Simulation summary

Hf2TiO6 (No. 136)
functional: r2SCANh
net magnetic moment μ: 0.00 μB per atom

Sr2ZnGe2OS6 (No. 113)
functional: r2SCAN+rVV10
mean atomic volume: 22.7 A^3/atom
experiment: volume 22.92 Å³/atom (293 K, diffraction)

Mn3Pd7 (No. 12), (310) facet
functional: r2SCAN+rVV10
surface energy γ: 2.02 J m-2

BaLa2O2 (I4/mmm)
functional: PBEsol
mean atomic volume: 32.5 A^3/atom

LaBiO4 (No. 15)
functional: HSE06
calculated energy band gap: 2.45 eV

LiMgInO3 (Imm2)
functional: r2SCAN
lattice thermal conductivity along the a axis at 300 K from the Boltzmann transport equation with r2SCAN: 9.32 W m-1 K-1
κ_lat,b (300 K, BTE, r2SCAN): 8.60 W m-1 K-1
c-axis lattice thermal conductivity at 300 K from the Boltzmann transport equation with r2SCAN: 5.56 W m-1 K-1
MFP below which phonons contribute 50% of κ_lat at 300 K (r²SCAN, BTE): 61.3 nm
lattice contribution to the thermal conductivity at 300 K (directional average, single isotope per element, r2SCAN + BTE): 7.85 W m-1 K-1
r2SCAN BTE 4ph share of heat-carrying phonon scattering at T = 300 K: 12.5 %

ZnSiO3 (Cmme)
functional: HSE06
300 K lattice thermal conductivity (LTC) along a from the Peierls–Boltzmann equation using HSE06: 7.62 W m-1 K-1
κ_L along b at 300 K (BTE, HSE06): 3.21 W m-1 K-1
phonon thermal conductivity along c at 300 K from Boltzmann transport calculations with the HSE06 hybrid functional: 2.56 W m-1 K-1
phonon mean free path at which the normalized cumulative κ_L reaches 0.5 (BTE with HSE06, T = 300 K): 6.1 nm
average lattice thermal conductivity without isotope scattering at 300 K from the Boltzmann transport equation using HSE06: 4.50 W m-1 K-1
four-phonon scattering fraction for heat-carrying phonons at 300 K (BTE, HSE06): 31.0 %

tin ditelluride (No. 164)
functional: HSE06
calculated energy band gap: 0.00 eV